orthorhombic Ti-Ru-Al compound TiRu3Al2 (space group Cmmm) was studied in PET-MAD-S 1.6 (machine-learned potential), where its average volume per atom equals 13.7 Å^3/atom.
Within PBEsol, L21 CrCo2In is found to have an average volume per atom of 12.7 Å^3/atom.
In experiments on AuB2 (P6/mmm), the volume is 10.02 Å³/atom (diffraction). hexagonal AuB2 (gold boride) (space group P6/mmm) was studied in TM, where its average volume per atom equals 10.6 Å^3/atom.
As measured, Co2FeGa (Fm-3m) has a volume of 11.80 Å³/atom (diffraction). Within r2SCAN, Co2FeGa (space group Fm-3m) is found to have an average volume per atom of 11.4 Å^3/atom.
tetragonal NaPoSeS (space group I-4m2) (1 + 1 superlattice) was studied in PET-MAD-S 1.6 (machine-learned potential), where its average volume per atom equals 25.5 Å^3/atom.
Within SCAN, rhombohedral ordered Na0.5Li0.5TaO3 (space group R3) (2 + 2 superlattice) is found to have an average volume per atom of 11.2 Å^3/atom.
Cu2AlGaTe4 (space group I-4) (1 + 1 superlattice) was studied in r2SCAN, where its average volume per atom equals 27.4 Å^3/atom.
monoclinic ordered KGeAs0.5Sb0.25P0.25 (space group Cm) was studied in SevenNet-l3i5 (machine-learned potential), where its average volume per atom equals 29.2 Å^3/atom.
Within PBEsol, monoclinic Mg-Y-Al-Zn compound Mg4Y6AlZn (space group P2/m) (1 + 1 superlattice) is found to have an average volume per atom of 24.9 Å^3/atom.
Within vdW-DF-cx, tetragonal LaRhBN (space group P4/nmm) is found to have an average volume per atom of 13.9 Å^3/atom.
orthorhombic MoAsP (space group Pmc21) (1 + 1 superlattice) was studied in PBEsol, where its average volume per atom equals 15.5 Å^3/atom.
cubic Mg-Ti-Ir-Zn compound MgTiIrZn (space group F-43m) was studied in r2SCAN, where its average volume per atom equals 15.1 Å^3/atom.
Within OFR2, trigonal ordered In0.5Ga0.5P (space group P3m1) (1 + 1 superlattice) is found to have an average volume per atom of 22.7 Å^3/atom.
orthorhombic Ba-Au-Ga-Sn compound Ba2Au2GaSn (space group Pmc21) (1 + 1 superlattice) was studied in HSE06, where its average volume per atom equals 28.3 Å^3/atom.
tetragonal Ir-Rh-Ga compound IrRh2Ga3 (space group P4/mmm) was studied in r2SCAN, where its average volume per atom equals 13.6 Å^3/atom.
Experiment gives BaMg2Sb2 (P-3m1) a volume of 31.92 Å³/atom (diffraction). tetragonal BaMg2Sb2 (barium magnesium antimonide) (space group I4/mmm) was studied in PET-OMat-S (machine-learned potential), where its average volume per atom equals 31.4 Å^3/atom.